half-Heusler LuNiSb (space group F-43m) by r2SCAN+rVV10 => directionally averaged hole effective mass (harmonic mean) 0.217 m_e [experimental value: hole mass 1.2 m_e (300 K, density-of-states mass)]
SnTiO4 (space group P312) by LDA+U (remark: doubtful: it relaxed to a cell whose proportions differ from the given one's by over 8%) => directionally averaged hole effective mass (harmonic mean) 3.266 m_e
ordered Ga2Te1.5S0.5Se (space group P1) by DFT-PBE => directionally averaged hole effective mass (harmonic mean) 0.412 m_e, E_mix (ref. Ga2S2Se and Ga2Te2Se, both Cc) 14.70 meV atom⁻¹
Cd2TiSnO6 (space group R3) by DFT-PBEsol => directionally averaged hole effective mass (harmonic mean) 1.248 m_e, Hill shear modulus 47.05 GPa, Young's modulus (Voigt–Reuss–Hill average) 128.0 GPa, maximum zone-centre vibrational frequency of the computational cell 636.3 cm-1, E_mix (ref. CdSnO3 and CdTiO3, both R-3) 26.92 meV atom⁻¹, Poisson's ratio (Voigt–Reuss–Hill average) 0.360
ordered ThSi0.5Ge0.5O4 (space group I-4m2) by revTPSS (remark: doubtful) => directionally averaged hole effective mass (harmonic mean) 1.429 m_e
2H-WSSe (space group P63mc), ultrathin sheet, 2 layers by r2SCAN+rVV10 => directionally averaged hole effective mass (harmonic mean) 1.226 m_e
CaH2GeO4 (space group I-42d) by DFT-PBEsol => directionally averaged hole effective mass (harmonic mean) 2.567 m_e
Sc2Al3InN6 (space group C2/m) by DFT (LDA) (remark: doubtful) => directionally averaged hole effective mass (harmonic mean) 0.606 m_e
1T-SnSe2 by PBEsol+D3(BJ) => directionally averaged hole effective mass (harmonic mean) 0.920 m_e
CaMg5W2O12 (space group P-1) by DFT-PBEsol (remark: doubtful) => directionally averaged hole effective mass (harmonic mean) 2.429 m_e
ordered Ga0.5Al0.5ScO3 (space group R3) by DFT-PBE (remark: doubtful) => directionally averaged hole effective mass (harmonic mean) 1.317 m_e
ordered In0.5Al1.5O3 (space group R3) by DFT-PBE => directionally averaged hole effective mass (harmonic mean) 2.255 m_e, Hill shear modulus 108.4 GPa, Young's modulus (Voigt–Reuss–Hill average) 275.4 GPa, C11 384.7 GPa, C12 151.0 GPa, C13 99.64 GPa
MgCdPb2O4 (space group I4mm) by DFT-PBE => directionally averaged hole effective mass (harmonic mean) 1.059 m_e
HfSnSi2O8 (space group Cm) by DFT-r2SCAN => directionally averaged hole effective mass (harmonic mean) 4.180 m_e
ordered Hg0.4Zn0.6S0.8Se0.2 (space group Imm2) by DFT (LDA) => directionally averaged hole effective mass (harmonic mean) 0.154 m_e, Hill shear modulus 25.41 GPa, Young's modulus (Voigt–Reuss–Hill average) 68.47 GPa, Poisson's ratio (Voigt–Reuss–Hill average) 0.347, longitudinal sound velocity v_l (polycrystalline) 4.187 km/s
ordered AlIn0.5Ga0.5O3 (space group R3) by DFT-PBEsol (remark: doubtful) => directionally averaged hole effective mass (harmonic mean) 1.672 m_e
ordered Sn0.25Si0.5Ge0.25O2 (space group P2) by DFT-PBEsol => directionally averaged hole effective mass (harmonic mean) 1.786 m_e, Hill shear modulus 131.1 GPa, Young's modulus (Voigt–Reuss–Hill average) 335.4 GPa, maximum zone-centre vibrational frequency of the computational cell 837.5 cm-1, E_mix (ref. SnGe3O8 and SnSi3O8, both P2) 11.92 meV atom⁻¹, Poisson's ratio (Voigt–Reuss–Hill average) 0.279
tetragonal HfO2 by DFT-PBE (remark: doubtful) => directionally averaged hole effective mass (harmonic mean) 1.248 m_e
W3S4Se2 (space group Cm), ultrathin sheet, 1 layer by PBE+D3(BJ) => directionally averaged hole effective mass (harmonic mean) 0.453 m_e
YCl3 (space group C2/m), ultrathin sheet, 2 layers by rSCAN (remark: doubtful) => directionally averaged hole effective mass (harmonic mean) 4.683 m_e
Zn4SnGeSi2N8 (space group P1) by DFT-PBE (remark: doubtful) => directionally averaged hole effective mass (harmonic mean) 1.035 m_e
Cd2Hg3ZnTe6 (space group Cm) by WC (remark: doubtful: the gap is so narrow that the bands may be inverted) => directionally averaged hole effective mass (harmonic mean) 0.061 m_e
Sc2AlInN4 (space group Pmmm) by DFT (LDA) => directionally averaged hole effective mass (harmonic mean) 0.400 m_e, Hill shear modulus 153.6 GPa, Young's modulus (Voigt–Reuss–Hill average) 374.9 GPa, maximum zone-centre vibrational frequency of the computational cell 666.7 cm-1, E_mix (ref. Sc3InN4 and Al3InN4, both Pmmm) 42.67 meV atom⁻¹, Poisson's ratio (Voigt–Reuss–Hill average) 0.220
CaPb3I8 (space group P-3m1) by PBEsol+D3(BJ) (remark: doubtful) => directionally averaged hole effective mass (harmonic mean) 0.871 m_e
HfSiN2O (space group Cc) by DFT (LDA) (remark: doubtful) => directionally averaged hole effective mass (harmonic mean) 1.832 m_e
ordered YSc1.5In1.5N4 (space group Cmm2) by DFT (LDA) (remark: doubtful) => directionally averaged hole effective mass (harmonic mean) 0.484 m_e
ordered SnS1.5Se0.5 (space group Cm), ultrathin sheet, 1 layer by DFT (LDA) => directionally averaged hole effective mass (harmonic mean) 0.439 m_e
ordered BaSe0.25S0.75 (space group Pm-3m) by DFT-PBE => directionally averaged hole effective mass (harmonic mean) 0.550 m_e, Hill shear modulus 23.54 GPa, Young's modulus (Voigt–Reuss–Hill average) 59.08 GPa, maximum zone-centre vibrational frequency of the computational cell 157.0 cm-1, E_mix (ref. BaS and BaSe, both Fm-3m) 9.693 meV atom⁻¹, Poisson's ratio (Voigt–Reuss–Hill average) 0.255
Fe2SbAsS2 (space group P21) by DFT-r2SCAN => directionally averaged hole effective mass (harmonic mean) 1.148 m_e
Ge2TeSe (space group Pmc21), sheet, 4 layers by rev-vdW-DF2 (remark: doubtful: the gap is so narrow that the bands may be inverted) => directionally averaged hole effective mass (harmonic mean) 0.248 m_e
In4Se3S (space group Cm) by PBE+D3(BJ) => directionally averaged hole effective mass (harmonic mean) 0.154 m_e
ZrGeSi4N8 (space group P1) by GFN1-xTB (tight binding) => directionally averaged hole effective mass (harmonic mean) 2.311 m_e, Hill shear modulus 43.01 GPa, Young's modulus (Voigt–Reuss–Hill average) 118.4 GPa, maximum zone-centre vibrational frequency of the computational cell 888.5 cm-1, E_mix (ref. GeSi2N4 and ZrSi2N4, both Cc) -201.3 meV atom⁻¹